- Ni2Ti2GeSi3 (Pm, #6): r2SCAN meta-GGA (remark: doubtful: it includes the strain energy of another functional's geometry) E_f -0.39 eV atom⁻¹
- TeI2 (P42/mnm): PET-OMat-S+D3(BJ) (machine-learned potential) atomic volume 47.8 Å^3/atom
- Cu3AsS4 (Pmn21), +0.75% biaxial strain in the (001) plane: vdW-DF2 atomic volume 21.3 Å^3/atom; vs experiment: unstrained Cu3AsS4 (Pmn21): volume 18.27 Å³/atom (diffraction)
- ZnFeCr4S8 (F-43m): MACE-MPA-0 (machine-learned potential) (remark: not the ground state; without LO-TO splitting) maximum zone-center phonon frequency (no LO-TO splitting) 352 cm^-1